First-principles data

Within optB88-vdW, rhombohedral PtTe [R3m] is found to have a theoretical bandgap of 0.0 eV. Measurements on PtTe (orthorhombic) find a band gap of 0 eV (a metal, no gap).
tetragonal O<sub>4</sub>SnZr [P-42<sub>1</sub>m] (superlattice with a 2 + 2 repeat) was studied in DD-r2SCANH, where its theoretical bandgap equals 5.5 eV.
Within GW (G0W0 from HSE06), zinc-blende ZnS [F-43m] (+2% biaxial strain in the (110) plane, other dimensions held) is found to have a theoretical bandgap of 3.6 eV. Experimentally, unstrained ZnS (sphalerite, F-43m) has a band gap of 3.6 eV (at Γ).
Within HSE06 hybrid DFT, tetragonal BaCoGe<sub>2</sub>Rh [I-4m2] is found to have a theoretical bandgap of 0.0 eV.
trigonal C<sub>4</sub>MoSi<sub>2</sub>Ti [P3m1] (external pressure of 16 GPa) was studied in HSE06 hybrid DFT, where its theoretical bandgap equals 0.0 eV.
orthorhombic Hg<sub>2</sub>MgS<sub>3</sub> [Cmc2<sub>1</sub>] was studied in DFT (PBEsol), where its theoretical bandgap equals 0.7 eV.
rhombohedral HfO<sub>3</sub>Sn [R3m] was studied in M11, where its theoretical bandgap equals 9.0 eV.
Within mBEEF, tetragonal CrV<sub>3</sub> [P4/mmm] is found to have a theoretical bandgap of 0.0 eV.
Within HISS, CuHg2GaSe2S2 [P1] is found to have a theoretical bandgap of 1.2 eV.
rhombohedral Br<sub>6</sub>K<sub>2</sub>PTl [R-3] was studied in DD-RSH-CAM, where its theoretical bandgap equals 2.6 eV.
Within mBEEF, BaBe2As2 [I4/mmm] (on the lattice of BaBe2P2) is found to have a theoretical bandgap of 0.3 eV.
orthorhombic Cd<sub>4</sub>MnSe<sub>2</sub>Te<sub>3</sub> [Imm2] was studied in r2SCAN meta-GGA (remark: not the ground state), where its theoretical bandgap equals 0.8 eV.
CaSnO3 [Cmcm] was studied in HSE06 hybrid DFT, where its theoretical bandgap equals 4.3 eV. In experiments on CaSnO3 (Pnma), the optical gap is 4.44 eV (at an unstated temperature).
trigonal ISbTe [P3m1] was studied in DD-RSH-CAM, where its theoretical bandgap equals 1.2 eV. In the lab, ISbTe (phase not stated) shows an optical gap of 1.28 eV (in the basal plane, E perpendicular to c).
Within DFT-LDA, rhombohedral AlCTi<sub>2</sub> [R-3m] is found to have a theoretical bandgap of 0.0 eV. In the lab, AlCTi2 (MAX phase, P63/mmc) shows a band gap of 0 eV (a metal, no gap).
orthorhombic PdSe<sub>2</sub> [Pbca] (under uniaxial strain of +1% in the [100] direction) was studied in rev-vdW-DF2, where its theoretical bandgap equals 0.0 eV. In the lab, unstrained PdSe2 (layered pentagonal, Pbca) shows a band gap of 0.5 eV (optical transmission and reflection).
monoclinic LiNa<sub>2</sub>S<sub>3</sub>SbSe [Cm] was studied in evGW@r2SCAN, where its theoretical bandgap equals 4.0 eV.
B20 AlPt [P2<sub>1</sub>3] (uniaxial strain ∥ [111]: +3.6%, transverse dimensions constant) was studied in HSE06 hybrid DFT, where its theoretical bandgap equals 0.0 eV. Experimentally, unstrained AlPt (cubic chiral B20 (FeSi type), P213) has a band gap of 0 eV (metallic, no gap).
tetragonal AgHf<sub>2</sub>Pd [P4/mmm] was studied in rev-vdW-DF2, where its theoretical bandgap equals 0.0 eV.
Within HSE06 hybrid DFT, trigonal ordered Sc<sub>0.5</sub>In<sub>0.5</sub>N [P3m1] is found to have a theoretical bandgap of 2.4 eV.
TiNb2TaC4 [Pmm2] was studied in HSE06 hybrid DFT, where its theoretical bandgap equals 0.0 eV.
Within HSE06+D3, orthorhombic HI [Cmc2<sub>1</sub>] (external pressure of 1 GPa) is found to have a theoretical bandgap of 4.0 eV.
L12 Pt3Ag [Pm-3m] (+2.4% biaxial strain in the (001) plane, other dimensions held) was studied in HSE06 hybrid DFT, where its theoretical bandgap equals 0.0 eV.
orthorhombic CrCu<sub>2</sub>FePd<sub>2</sub>Pt<sub>2</sub> [C222] was studied in r2SCAN meta-GGA (remark: not the ground state), where its theoretical bandgap equals 0.0 eV.